First-principles data

Compound & Symmetry & Case & measured & Method & Remark & Result \\
\hline
magnesium metasilicate post-perovskite & - & +2% strain along the [010] axis, no transverse cell relaxation & unstrained MgSiO3 (Pbca): electronic permittivity = 2.66 (along c, 60 K, polarised infrared reflectance); unstrained MgSiO3 (enstatite): refractive index = 1.65 (approximate average index) & r2SCAN+D4 & - & lowest zone-centre optic mode frequency (negative when imaginary) 189.4 cm⁻¹; average electronic part of the relative permittivity 3.187; static refractive index n(0) averaged over directions 1.785 \\
SFWO (Sr$_2$FeWO$_6$) & Fm$\bar{3}$m & - & - & GGA-PBEsol & - & lowest zone-centre optic mode frequency (negative when imaginary) -120.0 cm⁻¹ \\
V2MnFeRu4 & I4/mmm & - & - & GGA-PBEsol & - & lowest zone-centre optic mode frequency (negative when imaginary) 53.90 cm⁻¹ \\
Li$_3$NbS$_3$Te & R3m & -1% biaxial strain parallel to (0001) & - & r²SCAN & - & lowest zone-centre optic mode frequency (negative when imaginary) 61.08 cm⁻¹; average electronic part of the relative permittivity 3.389; static refractive index n(0) averaged over directions 1.841; optical anisotropy Δn (n$_e$ − n$_o$) 0.106 \\
Y2PdAg & P4/mmm & +2% biaxial strain in the (110) plane & - & GGA-PBEsol & - & lowest zone-centre optic mode frequency (negative when imaginary) 71.99 cm⁻¹ \\
Al$_5$P$_2$AsSb$_2$ & R3m & - & - & r²SCAN & - & lowest zone-centre optic mode frequency (negative when imaginary) 44.92 cm⁻¹ \\
Zr$_2$Pt$_2$GaSb & I$\bar{4}$2d & +2.4% strain along the [110] axis, no transverse cell relaxation & - & r²SCAN & - & lowest zone-centre optic mode frequency (negative when imaginary) 94.01 cm⁻¹ \\
BeCd$_2$Zn$_5$Te$_8$ & R3m & - & - & MACE-MPA-0 (machine-learned potential) & - & lowest zone-centre optic mode frequency (negative when imaginary) 16.65 cm⁻¹ \\
AlBrI$_2$ & Cm & - & - & rVV10 & - & lowest zone-centre optic mode frequency (negative when imaginary) 36.64 cm⁻¹ \\
Ce$_2$N$_2$Se & P$\bar{3}$m1 & - & - & GGA-PBEsol & - & lowest zone-centre optic mode frequency (negative when imaginary) 121.0 cm⁻¹ \\
GaGeAs & R-3m & on the lattice of GaGeSb & - & MACE-MPA-0 (machine-learned potential) & - & lowest zone-centre optic mode frequency (negative when imaginary) 48.10 cm⁻¹ \\
Br$_2$ICl & C2/m & - & - & rVV10 & doubtful: it relaxed to a cell whose proportions differ from the given one's by over 8% & lowest zone-centre optic mode frequency (negative when imaginary) 29.70 cm⁻¹ \\
GeAsSe & Pnna & -3% biaxial strain in the (001) plane & - & rVV10 & - & lowest zone-centre optic mode frequency (negative when imaginary) 23.27 cm⁻¹ \\
Ga$_4$NAs$_3$ & Amm2 & - & - & GGA-PBEsol & - & lowest zone-centre optic mode frequency (negative when imaginary) 52.10 cm⁻¹ \\
Na$_2$MgH$_4$ & I4/mmm & - & - & HSE & - & lowest zone-centre optic mode frequency (negative when imaginary) 96.60 cm⁻¹ \\
YIrP$_2$ & I$\bar{4}$m2 & fixed YNiP$_2$ cell & - & PET-OMat-S (machine-learned potential) & - & lowest zone-centre optic mode frequency (negative when imaginary) 88.58 cm⁻¹ \\
MgIr$_2$Sn$_2$ & P$\bar{3}$m1 & - & - & GGA-PBEsol & - & lowest zone-centre optic mode frequency (negative when imaginary) 75.93 cm⁻¹ \\
RhIn$_2$ & P4/mmm & - & - & BEEF-vdW & - & lowest zone-centre optic mode frequency (negative when imaginary) 73.96 cm⁻¹ \\
CoNi$_2$Zn$_3$ & P4/mmm & - & - & GGA-PBEsol & - & lowest zone-centre optic mode frequency (negative when imaginary) 135.7 cm⁻¹ \\
In2Ga2AlSb5 & R3m & - & - & r²SCAN & - & lowest zone-centre optic mode frequency (negative when imaginary) 28.59 cm⁻¹ \\
Zr4InSiC2 & P-6m2 & - & - & GGA-PBEsol & - & lowest zone-centre optic mode frequency (negative when imaginary) 72.61 cm⁻¹ \\
h-TiAl$_2$ & - & -3% biaxial strain parallel to (100) & - & EAM (force field) & - & lowest zone-centre optic mode frequency (negative when imaginary) 187.9 cm⁻¹ \\
LiKAl$_2$S$_4$ & I$\bar{4}$ & - & - & r²SCAN & - & lowest zone-centre optic mode frequency (negative when imaginary) 96.68 cm⁻¹; average electronic part of the relative permittivity 3.889; static refractive index n(0) averaged over directions 1.972; optical anisotropy Δn (n$_e$ − n$_o$) -0.035 \\
Ta2Si3C4Ge & I-4m2 & -4.5% biaxial strain in the (110) plane & - & PET-OMat-S (machine-learned potential) & - & lowest zone-centre optic mode frequency (negative when imaginary) 45.77 cm⁻¹ \\